Calculated properties

HSEsol run on ZnAl2O4 spinel finished: formation energy = -2.9 eV per atom [observed: formation enthalpy = -2071 kJ/mol, or -3.0668 eV/atom (298 K)]
PBE0 run on Sr2YTaO6 [P21/c] finished: unit-cell edge length a = 5.796 Å, lattice constant b = 5.878 Å, c lattice constant = 10.055 Å, angle between the a and c axes = 125.01 °
HSE06 with spin-orbit coupling run on Tl4PbTe3 [I4/mcm], on the r2SCAN+rVV10 structure finished: calculated E_g (direct) = 0.12 eV [observed: band gap = 0.19 eV (tetragonal, single crystal, ellipsometry / UV-vis diffuse reflectance)]
revTPSS run on spinel MgCr2O4 finished: cell volume per atom = 10 A^3/atom [observed: volume = 10.32 Å³/atom (293 K, diffraction)]
r2SCAN+D3 run on L21 Ni2MnGa finished: unit-cell edge length a = 5.739 Å [observed: a = 5.805 Å (L2_1, single crystal, X-ray diffraction)]
r2SCAN+D3 run on dimorphite (As4S3) [Pnma] finished: shear modulus of a randomly oriented polycrystal = 5.98 GPa, polycrystalline Young's modulus E = 15.2 GPa, aggregate Poisson's ratio = 0.267, c11 = 18.9 GPa, c12 = 7.8 GPa, c13 = 7.1 GPa
RPBE run on chalcopyrite AgInS2 [I-42d] finished: cell volume per atom = 26 A^3/atom [observed: volume = 24.16 Å³/atom (diffraction)]
HSE06+D3 run on Tl3CuNb2Se12 [P21/c] (remark: D3 may have made this false) finished: unit-cell edge length a = 9.576 Å, lattice constant b = 13.178 Å, c lattice constant = 16.858 Å, angle between the a and c axes = 118.20 °
r²SCAN run on rock-salt RbF [Fm-3m] finished: shear modulus of a randomly oriented polycrystal = 14.5 GPa, polycrystalline Young's modulus E = 37.4 GPa, aggregate Poisson's ratio = 0.290, c11 = 64.4 GPa, c12 = 12.3 GPa, c13 = 12.3 GPa [observed: shear modulus = 12.7 GPa, Young's modulus = 33.35 GPa (NaCl structure, polycrystal, 298 K, Voigt-Reuss-Hill average of single-crystal constants, from single-crystal elastic constants), Poisson's ratio = 0.303 (rock salt, single crystal, 300 K, Hill average from single-crystal constants, ultrasonic pulse), C11 = 55.25 GPa (300 K), C12 = 13.95 GPa (NaCl structure, single crystal, 298 K, adiabatic, ultrasonic)]
r2SCAN+D4 run on rock-salt AgF finished: unit-cell edge length a = 4.900 Å [observed: a = 4.92 Å (cF8)]
BEEF-vdW run on Ti3O5(OH)2 [C2/m] finished: formation energy = -2.5 eV per atom
G0W0@HSE06 run on CsGeB3O7 [Pna21], geometry: r2SCAN finished: calculated VBM–CBM gap = 8.7 eV [observed: band gap = 5.76 eV]
GGA-PBE run on KFeO2 [Pbca] finished: cell volume per atom = 16 A^3/atom [observed: volume = 15.55 Å³/atom (diffraction)]
HSE06+D3 run on FeSb2O4 [P42/mbc] (remark: D3 may have made this false) finished: Fe spin moment = 3.46 μB [observed: ordered moment = 3.8 μB (for Fe, roughly, at 4.2 K, by neutron diffraction, on a powder)]
HSE run on bertrandite Be4Si2O7(OH)2 finished: calculated VBM–CBM gap = 7.7 eV
HSE06 with spin-orbit coupling run on thio-LISICON Li4GeS4, geometry: r2SCAN finished: calculated VBM–CBM gap = 3.6 eV [observed: band gap = 4.13 eV (orthorhombic)]